DFT results

Formula & Space group & System & Functional & Remark & Result & expt. \\
\hline
Hf$_{2}$ZrSe$_{4}$Te$_{2}$ & P3m1 & - & DFT-r2SCAN & - & density of states within about 0.2 eV of the Fermi level 0.138 states/eV per atom & - \\
SrRuSi$_{3}$ & I4mm & same cell size and shape as SrRuGe$_{3}$ & DFT-r2SCAN & - & mean distance to the nearest neighbour 2.603 Å; mean distance from the Si site to its first shell of neighbours 2.593 Å & - \\
montroydite (mercury monoxide) & - & biaxial ε$_{∥}$ = -2%, (001) plane & PBEsol+D3(BJ) & doubtful: it relaxed to a cell whose proportions differ from the given one's by over 8% & volume 14.1 Å³/atom & unstrained HgO (Pnma): volume 16.07 Å³/atom (diffraction) \\
GaB4As5 & Cm & - & N12 & - & volume 15.0 Å³/atom & - \\
ScRhPt₂ & P4/mmm & uniaxial [100] strain of +2% & DFT-HSE06 & without LO-TO splitting & highest zone-center phonon 243 cm-1 & - \\
ScZrGa$_{4}$ & F$\bar{4}$3m & - & DFT-PBEsol & doubtful: two programs disagree under PBEsol & resistivity at 300 K 27.6 μΩ cm & - \\
TaRuCo & P6$_{3}$/mmc & under 3 GPa pressure & DFT-HSE06 & without LO-TO splitting & highest zone-center phonon 290 cm-1 & - \\
Mo$_{2}$Mn$_{3}$Si & R$\bar{3}$m & - & SevenNet-l3i5 (machine-learned potential) & without LO-TO splitting & highest zone-center phonon 447 cm-1 & - \\
Hf$_{2}$SnN MAX phase & P6$_{3}$/mmc & - & DFT (LDA) & - & density of states within about 0.2 eV of the Fermi level 0.373 states/eV per atom & - \\
AgCuAl2S2Te2 & C2 & - & DFT-r2SCAN & - & electron effective mass 0.23 m_e & - \\
Ba$_{2}$MgCdGa$_{6}$ & C222 & - & DFT-r2SCAN & - & density of states within about 0.4 eV of the Fermi level 0.325 states/eV per atom; highest zone-centre vibration of the computed cell 240.2 cm⁻¹; energy of mixing from BaMgGa3 and BaCdGa3 in the I-4m2 structure 1.216 meV/atom & - \\
Ag$_{2}$Co$_{5}$ & I4/mmm & - & DFT-PBEsol & - & elastic constant C13 164.6 GPa; elastic constant C33 212.1 GPa; elastic constant C44 84.62 GPa; largest spin moment on one atom 1.731 μB; Poisson's ratio (Hill average) 0.345; longitudinal speed of sound in a polycrystal 5.163 km/s & - \\
TiSi4C5 & P3m1 & - & r2SCAN+D3(BJ) & - & static dielectric constant 13.1 & - \\
magnesium metasilicate & C2/m & - & SCAN+rVV10 & doubtful: it includes the strain energy of another functional's geometry & formation energy -3.15 eV/atom & MgSiO3 (I): formation enthalpy -1548.9 kJ/mol (298.15 K, HF solution calorimetry) \\
SnGe2SiO8 & P-4 & - & DFT-r2SCAN & - & lowest optical phonon at the zone centre (negative if imaginary) 32.01 cm⁻¹; mean electronic relative permittivity 2.567; long-wavelength refractive index (mean over directions) 1.602; birefringence (extraordinary less ordinary index) 0.034 & - \\
SrLa$_{2}$Se$_{4}$ & Fd$\bar{3}$m & - & DFT-r2SCAN & - & density 4.468 g/cm³; mean distance to the nearest neighbour 3.004 Å; lattice constant a 12.65 Å; mean distance from the La site to its 6 nearest neighbours 3.022 Å & - \\